DFT results

crystal & symmetry & case & measured & method & mean atomic volume [A^3/atom] \\
\hline
AsGa3Sb2 & P3m1, No. 156 & P = 6 GPa & - & DFT (PBEsol) & 24.4 \\
Pt3SSe2Te3 & R3, No. 146 & - & - & SCAN+rVV10 & 21.8 \\
SrAuAs & P-6m2 & - & - & SevenNet-l3i5 (machine-learned potential) & 25.8 \\
ordered Pd2Ge0.5Si0.5 & P4mm, No. 99 & - & - & r2SCAN+rVV10 & 14.9 \\
AlIn3N3P & Cm, No. 8 & - & - & r2SCAN meta-GGA & 16.2 \\
SrBi2O6 & P-31m & +1.5% biaxial strain in the (10-10) plane & unstrained SrBi2O6 (P-31m): volume 15.77 Å³/atom (diffraction) & SCAN+rVV10 & 16.2 \\
KRbS4Sc2 & P-6m2, No. 187 & - & - & DFT (PBEsol) & 22.8 \\
Cr3MoRu2 & R-3m, No. 166 & - & - & r2SCAN meta-GGA & 12.9 \\
Al2As3In3P2 & R3m, No. 160 & biaxially strained by -1% in the (0001) plane & - & r2SCAN meta-GGA & 24.7 \\
PdTa3 & Pm-3n, No. 223 & - & - & r2SCAN meta-GGA & 17.2 \\
Al2As5Ga2In & Cm, No. 8 & biaxially strained by -1.2% in the (010) plane & - & HSE06 hybrid DFT & 23.5 \\
CaGe & Cmcm, No. 63 & biaxially strained by +3% in the (001) plane & - & r2SCAN meta-GGA & 25.8 \\
Al2AsIn2Sb3 & Pmm2, No. 25 & - & - & r2SCAN+D3(BJ)-ATM & 30.0 \\
modified-fluorite O2Ru & - & - & O2Ru (P42/mnm): volume 10.46 Å³/atom (diffraction) & OFR2 & 9.4 \\
ordered Mo0.5W0.5Pt4 & P4/m, No. 83 & - & - & DFT (PBEsol) & 15.0 \\
As2NaO7Y & C2, No. 5 & uniaxial strain ∥ [100]: -1% & - & PET-OMAD-S (machine-learned potential) & 14.6 \\
HfMg2Pt4Zr & P4/mmm, No. 123 & - & - & DFT-LDA & 16.5 \\
Cd5SSe3Te & Imm2 & - & - & PET-OMat-S (machine-learned potential) & 30.3 \\
In3Ru2Ta3 & P-62m, No. 189 & - & - & PET-MAD-S 1.6 (machine-learned potential) & 18.1 \\
Fe5Si & Cmmm, No. 65 & - & - & r2SCAN meta-GGA & 11.6 \\
SSe5Zr3 & P3m1, No. 156 & biaxially strained by +1% in the (0001) plane & - & HSE06+D3(BJ) & 23.7 \\
AgCdGeNaSe4 & I-4, No. 82 & - & - & PET-MAD-S 1.6 (machine-learned potential) & 27.3 \\
B4FeRe3 & Pm, No. 6 & - & - & HSE06 hybrid DFT & 9.6 \\
CoHfMnRh & F-43m, No. 216 & - & - & mBEEF & 14.6 \\